* Hf₃SnO₈ (P2, No. 3), substitutional bismuth on the hafnium site (BiHf) (site 1 of 3), 1/6 substitution: mTASK total spin moment per cell 1 μB, maximum site-projected spin moment 0.199 μB
* Rh₄NiIn₅ (P4/mmm, No. 123), substitutional lead on the indium site (PbIn) (site 1 of 3), 1/20 substitution: r2SCAN lattice parameter along the a axis 3.136 Å, c lattice constant 16.57 Å, mean distance between the dopant and its 8 nearest neighbours 2.797 Å, volume change per atom 0.580 %
* BaPd₂Ag₄ (I4/mmm, No. 139), (100) surface plane, 3.5 Å slab: PBEsol DOS within ~0.2 eV of EF 0.780 states/eV per atom
* YZr₂Ga₉ (P4/mmm, No. 123): r2SCAN (remark: doubtful) DOS within ~0.4 eV of EF 0.359 states/eV per atom
* Hf₂Ge (I4/mcm, No. 140), substitutional bismuth on the hafnium site (BiHf), 1/16 substitution: r2SCAN energy of substitution 2.72 eV
* SrMg₂Au₄Al (R3̄m, No. 166), neutral magnesium vacancy defect (VMg), supercell size: 32 atoms: r2SCAN DOS within ~0.4 eV of EF 0.336 states/eV per atom
* TiAu₂Ga (P4/mmm, No. 123), neutral gallium vacancy defect (VGa), 32 atoms per supercell, pure elements as reference: r2SCAN (remark: doubtful: it includes the strain energy of another functional's geometry) E_f -0.34 eV
* Cu₂InGaTe₄ (I4̄2m, No. 121), substitutional cadmium on the indium site (CdIn), 1/4 substitution: HSE06 theoretical widest DOS gap near the Fermi level EF 0.764 eV, theoretical energy separation between the highest filled and lowest empty states 0.000 eV; vs expt.: Cu2InGaTe4 (alloy, I-42d): band gap 1.27 eV (film, optical absorption)
* Mg₃PtAl₃Ge₂ (P6̄2m, No. 189), substitutional silicon on the germanium site (SiGe), 1/6 substitution: LDA (remark: doubtful) DOS within ~0.4 eV of EF 0.239 states/eV per atom
* Cu₃Sc₂InO₆ (C2/m, No. 12): optPBE-vdW electron band mass 0.74 m_e
* Fe₂GaAl (Fm3̄m, No. 225), neutral gallium vacancy defect (VGa), supercell size: 32 atoms: HLE17 DOS within ~0.4 eV of EF 0.691 states/eV per atom, spin polarisation in the vicinity of the Fermi level -56.29 %, maximum site-projected spin moment 2.554 μB
* Pt₄Pd₄Bi (I4/mmm, No. 139): PBEsol bulk modulus 210 GPa
* ScHfTe₄ (P2/m, No. 10): HSE06+D3(BJ) DOS within ~0.4 eV of EF 0.292 states/eV per atom
* MgY₂Te₄ (C2/m, No. 12): HSE06 theoretical band gap Eg 1.62 eV
* CoCu2Al (R3m), (11-20) surface, 7.8 Å film: HSE06 (remark: doubtful) work function φ 4.36 eV
* TaWC (P3̄m1, No. 164): MN12-SX DOS within ~0.4 eV of EF 0.269 states/eV per atom
* Ta3Nb5 (P4/mmm), neutral Nb vacancy (site 3 of 3), 32-atom cell, Nb-rich: r2SCAN E_f 3.05 eV
* CoCrS₂Br₂ (P2₁/m, No. 11): rev-vdW-DF2 maximum site-projected spin moment 2.828 μB
* BiInO3 (Pna21), (010) surface, 5.6 Å film: PBEsol surface formation energy 0.63 J/m²
* Mg2Ni3As (P63/mmc), Ag substituting for Mg, 1 in 12: mBEEF (remark: doubtful: it includes the strain energy of another functional's geometry) energy of substitution 1.04 eV
* Ag₆SiSO₈ (I4₁/amd, No. 141): r2SCAN+D3(BJ) formation energy -1.09 eV/atom
* Zr₂TaSi₂ (P4/mbm, No. 127), (100) surface plane, 13.7 Å slab: PET-OMAD-S (machine-learned potential) surface formation energy 2.54 J/m²
* Cu2Au6In (Immm): PBEsol bulk modulus 154 GPa
* CdSnZnO₃ (P2₁/m, No. 11), substitutional gallium on the zinc site (GaZn), 1/4 substitution: r2SCAN+D3(BJ) lattice parameter along the a axis 5.254 Å, b-axis lattice constant 4.273 Å, c lattice constant 7.558 Å, mean distance between the dopant and its 5 nearest neighbours 1.951 Å, volume change per atom 3.908 %
* TiCoSi (P6̄2m, No. 189), substitutional cadmium on the titanium site (CdTi), 1/9 substitution: rev-vdW-DF2 (remark: doubtful: the average over energy may be far from the value at the Fermi level itself, and can even change the other way) DOS within ~0.4 eV of EF 0.740 states/eV per atom
* Zr₅FePt₂ (Pbam, No. 55), (100) surface plane, 10.7 Å slab: HSE06 theoretical band gap Eg 0.00 eV
* HfZrCu₃ (Cmcm, No. 63): PBEsol (remark: without LO-TO splitting) ω_max(Γ) 254 cm^-1
* Pb₄S₂SeTe (R3̄m, No. 166), (101̄0) surface plane, 6.2 Å slab: AM05 (remark: doubtful: it includes the strain energy of another functional's geometry) surface formation energy 0.42 J/m²
* NbW₃Co₄Ge₄ (Pm, No. 6): r2SCAN atomic volume 13.3 Å3/atom
* SrScAgSeTe₂ (Cmcm, No. 63), (110) surface plane, 8.1 Å slab: PBEsol ionization energy 4.84 eV
* Fe₃AlSi₂ (P4/mmm, No. 123), (110) surface plane, 3.9 Å slab: HSE06 (remark: doubtful: it includes the strain energy of another functional's geometry) surface formation energy 1.01 J/m²
* Sc₂InS (R3m, No. 160), (112̄0) surface plane, 3.5 Å slab: MACE-MPA-0 (machine-learned potential) surface formation energy 0.96 J/m²